Calculated properties

revTPSS predicts that a 2D form of BiSnSbTe4 has a m_h* (harmonic average over directions) of 0.450 mₑ.
DFT-PBEsol predicts that PdNi3 (space group R-3m) has a net spin moment of 0.57 μ_B/atom. When Ni0.75Pd0.25 (alloy, Fm-3m) is measured, the saturation moment per atom is 0.59 μB.
hybrid DFT (HSE06) predicts that ordered Sc0.75In0.25N (space group #221) has a calculated direct gap E_g,dir of 1.796 eV.
CHGNet 0.3.0 (machine-learned potential) gives wurtzite GaP (space group #186) a Hill-averaged shear modulus G_H of 16.12 GPa, a polycrystalline Young's modulus (Hill) of 45.58 GPa, a single-crystal elastic constant C11 of 116.6 GPa, a single-crystal elastic constant C12 of 72.06 GPa, a single-crystal elastic constant C13 of 72.59 GPa and a single-crystal elastic constant C33 of 124.4 GPa. As measured, GaP (F-43m) has a shear modulus of 56.5 GPa and a Young's modulus of 140 GPa.
HSE06@PBE predicts that thortveitite-type In2Si2O7 has a calculated direct gap E_g,dir of 4.439 eV.
AM05 gives MoRuK2O6 (space group #123) a density of states within about 0.2 eV of the Fermi energy of 0.346 states/eV per atom.
SevenNet-0 (machine-learned potential) gives In2NiCuAg4 (space group #25) a ΔH_f of 0.01 eV atom⁻¹.
PBE+U gives Pd9Gd2Ge3 (space group #15) a cell volume per atom of 17.1 A^3/atom.
HSE06@PBE gives Ag3SCl (space group #146) a calculated energy band gap of 1.58 eV.
WC gives Ti3NbHf2C6 (space group #12) (-3.6% biaxial strain in (001), no Poisson relaxation) a density of states within about 0.4 eV of the Fermi energy of 0.209 states/eV per atom.
PBEsol0 predicts that Zn2NCl (space group #156) has a calculated energy band gap of 1.62 eV. In the lab, Zn2NCl (Pna21) shows a band gap of 3.21 eV.
hybrid DFT (HSE06) gives TiHfSrBaO6 (space group #216) (P = 20 GPa) a calculated energy band gap of 4.28 eV.